DFT results

TiMoRu3Co3 (P4mm) was studied in HSEsol+SOC, where its calculated band gap equals 0.00 eV. Within DFT (PBEsol), Zr4PdHg (P4/mmm) is found to have a formation energy of -0.37 eV atom⁻¹. lithium stannate (#65) (-1.2% axial strain in the [100] direction) was studied in DFT (r2SCAN), where its calculated band gap equals 3.08 eV. NaMoAl₂F₆ (#225) (using the NaMoTl₂F₆ cell parameters) was studied in SevenNet-0 (machine-learned potential), where its lowest ω_opt(Γ) (< 0 if imaginary) equals -192.3 cm^-1. Within MACE-MPA-0 (machine-learned potential), thortveitite-type indium germanate (#12) (sheared by +2.4% between the [100] and [010] axes) (remark: without LO-TO splitting) is found to have an ω_max(Γ) of 914 cm^-1. HfTiTaPd (#99) was studied in DFT (PBEsol), where its DOS near E_F (about ±0.2 eV) equals 0.836 states/eV per atom, its average Fermi velocity equals 4.011 10⁵ m/s, its isotropic shear modulus μ (Hill approximation) equals 43.62 GPa, its aggregate Young's modulus Y (VRH) equals 120.1 GPa, its elastic modulus C11 equals 189.8 GPa and its elastic modulus C12 equals 166.8 GPa. Within hybrid DFT (HSE06), NaGdSe₂ (#166) ((0001)-plane biaxial strain: -0.8%) is found to have a calculated band gap of 2.31 eV. orthorhombic tungsten phosphide was studied in hybrid DFT (HSE06), where its lowest ω_opt(Γ) (< 0 if imaginary) equals 127.4 cm^-1. Within DFT (LDA), chalcopyrite cadmium tin arsenide (+2% axial strain in the [110] direction) is found to have a lowest ω_opt(Γ) (< 0 if imaginary) of 44.32 cm^-1. Within HSEsol, Ge2Si (Imm2) is found to have a calculated minimum vertical band gap of 1.564 eV. NbCo₅ (#189) (using the MnCo₅ cell parameters) was studied in PET-OMat-S (machine-learned potential), where its lowest ω_opt(Γ) (< 0 if imaginary) equals 171.7 cm^-1. KBeAs (#187) was studied in hybrid DFT (HSE06), where its calculated minimum vertical band gap equals 1.774 eV, its m_h* (harmonic average over directions) equals 0.367 m_e, its isotropic shear modulus μ (Hill approximation) equals 32.13 GPa, its aggregate Young's modulus Y (VRH) equals 77.04 GPa, its elastic modulus C11 equals 128.0 GPa and its elastic modulus C12 equals 28.38 GPa. Within hybrid DFT (HSE06), RbLaF₄ (#123) (remark: doubtful: it includes the strain energy of another functional's geometry) is found to have a formation energy of -3.88 eV atom⁻¹. Au₂In₂SeS₃ (#8) was studied in DFT (PBEsol), where its bulk modulus K equals 23 GPa. Within PET-MAD-S 1.6 (machine-learned potential), ScHfN₂ (#166) is found to have an elastic modulus C44 of 176.1 GPa, a polycrystalline Poisson's ratio ν (Hill average) of 0.202, an isotropic aggregate V_P of 6.960 km/s, a v_t (polycrystal) of 4.252 km/s and a Debye temperature from elastic constants of 619.4 K. Within PET-MAD-S 1.6 (machine-learned potential), GaSc₂Al₂N₅ (#5) is found to have a bulk modulus K of 173 GPa. Within hybrid DFT (HSE06), BaSrLa₂Pt₈ (#71) is found to have a DOS near E_F (about ±0.4 eV) of 0.535 states/eV per atom. Cd₃Cu₂ZnO₆ (#5) was studied in vdW-DF2, where its DOS near E_F (about ±0.4 eV) equals 0.494 states/eV per atom, its DOS spin polarization near E_F equals -30.76 % and its maximum spin magnetic moment on a single atom equals 0.486 Bohr magnetons. Within DFT (r2SCAN), Ti₃NiN (#63) (using the Zr₃NiN cell parameters) (remark: without LO-TO splitting) is found to have an ω_max(Γ) of 390 cm^-1. Within DFT (LDA), ordered GeSe₀.₅Te₀.₅ (#160) is found to have a formation energy of -0.10 eV atom⁻¹. Within DFT (PBEsol), Al₃InS₂Se₄ (#1) is found to have a mean electronic dielectric constant ε_∞ of 6.262 and a polarization-averaged long-wavelength refractive index of 2.502. In₄AsPSb₂ (#8) (sheared by +2.4% between the [010] and [100] axes) was studied in DFT (r2SCAN) (remark: doubtful: the gap is so narrow that the bands may be crossed or inverted), where its calculated band gap equals 0.02 eV. Within r2SCAN+rVV10+SOC, Rb₂ThCl₄IBr (#8) is found to have a formation energy of -2.34 eV atom⁻¹. zinc(II) selenide was studied in DFT (PBEsol), where its average volume per atom equals 22.4 Å^3/atom. Experimentally, it has a volume of 22.76 Å³/atom (diffraction).